How well do first-principles methods describe cubic Cu3B7O13Br boracite?

Volume
- calculated, r2SCAN+U: 8.9 Å³/atom
- calculated, r2SCAN: 8.89 Å³/atom
- measured: 8.90 Å³/atom (diffraction)